First-principles data

* PbCaZr₂O₆ (P4/mmm): LDA calculated Eg (direct) 2.801 eV
* SnGeO3 (C2/m), +1.5% biaxial strain in the (001) plane, other dimensions held: vdW-DF-cx calculated Eg (direct) 1.095 eV
* In₂AsP (P2₁/m): MS2 calculated Eg (direct) 0.358 eV
* Janus SnSSe, +2.4% uniaxial strain along [11-20]: HSE06 calculated Eg (direct) 1.787 eV
* ScTaCl₈ (P2), +2.25% shear strain between [010] and [100]: r2SCANh calculated Eg (direct) 3.119 eV
* HfZrO₄ (P-4m2), +2% uniaxial strain along [100]: GW (G₀W₀@PBE) calculated Eg (direct) 5.824 eV
* Ca₆O₄SeS (P-3m1): RPBE calculated Eg (direct) 1.971 eV
* YAlN₂ (P4/mmm): GW (G₀W₀@PBE) calculated Eg (direct) 0.629 eV
* Zn₅SSe₃Te (Imm2): RPBE calculated Eg (direct) 0.970 eV
* GaAlN₂ (P3m1), +2% uniaxial strain along [0001], other dimensions held: GW (G₀W₀@PBE) calculated Eg (direct) 3.886 eV
* CuSbCl₄ (C2/m): PBE+D3(BJ) calculated Eg (direct) 0.600 eV
* In₄AlP₅ (I-4): HSE06 calculated Eg (direct) 1.722 eV; vs experiment: Al0.2In0.8P (P63mc): band gap 1.8 eV (nanostructure, 300 K, broad cathodoluminescence peak assigned to the shell)
* SnO₂ (P1): PBE0@PBE calculated Eg (direct) 4.779 eV; vs experiment: SnO2 (rutile, P42/mnm): band gap 3.7 eV (0 K)
* WMo₃S₄Se₄ (Pm), +2% biaxial strain in the (001) plane, other dimensions held: GFN1-xTB (tight binding) (remark: doubtful: it relaxed to a cell whose proportions differ from the given one's by over 8%) calculated Eg (direct) 0.734 eV
* BN (P-6m2): HSE03 calculated Eg (direct) 5.572 eV; vs experiment: BN (hexagonal (layered), P63/mmc): smallest direct gap 6.42 eV (film, 300 K, photocurrent excitation spectroscopy)
* Ge2SeTe (Cm), +2% biaxial strain in the (010) plane: PBEsol calculated Eg (direct) 0.448 eV
* w-BAs: PBEsol+SOC calculated Eg (direct) 2.069 eV; vs experiment: BAs (F-43m): smallest direct gap 4.12 eV (298 K, ellipsometry)
* SnGeSSe (P2₁/m), -0.5% biaxial strain in the (001) plane: HSE06@PBE calculated Eg (direct) 1.241 eV
* Ge₂HfZrO₆ (P4/mmm): HSE06@PBE calculated Eg (direct) 2.814 eV
* LaLuAl2O6 (R32), +2% biaxial strain in the (0001) plane: r2SCAN calculated Eg (direct) 5.430 eV
* GeSiO₄ (Cmmm), +1.5% uniaxial strain along [100], other dimensions held: mBJ calculated Eg (direct) 4.617 eV
* AgTlI₂ (P4/mmm), on the lattice of KTlI2: HSE06@PBE calculated Eg (direct) 2.028 eV
* MgCl₂ (P4₂/mnm), +1% biaxial strain in the (001) plane: GW (G₀W₀@LDA) calculated Eg (direct) 7.072 eV; vs experiment: unstrained MgCl2 (R-3m): band gap 9.2 eV
* Zn2GeSiN4 (Pc), +2.4% uniaxial strain along [001]: PBEsol calculated Eg (direct) 2.574 eV
* HfGe₂SiO₈ (P2): HSE06@PBE calculated Eg (direct) 4.489 eV
* CuP2 (P21/c), +1.5% shear strain between [010] and [001]: GLLB-SC calculated Eg (direct) 1.547 eV
* InGa₂AlSb₄ (R3m), -1.5% biaxial strain in the (0001) plane: r2SCAN calculated Eg (direct) 0.336 eV
* CdMg2ZnS3Se (Cm), +2.4% biaxial strain in the (001) plane: GLLB-SC calculated Eg (direct) 3.557 eV
* GeSi5N8 (Pm), -1.6% biaxial strain in the (010) plane: HSE06@PBE calculated Eg (direct) 5.794 eV
* YAlO₃ (R3m): GW (G₀W₀@PBE) calculated Eg (direct) 5.457 eV
* orthorhombic-I HfO2 (Pbca), -0.8% biaxial strain in the (100) plane: HSE06@PBE calculated Eg (direct) 5.928 eV; vs experiment: unstrained HfO2 (phase not stated): smallest direct gap 5.9 eV
* rhombohedral ScF₃ (R-3c): PBEsol calculated Eg (direct) 6.231 eV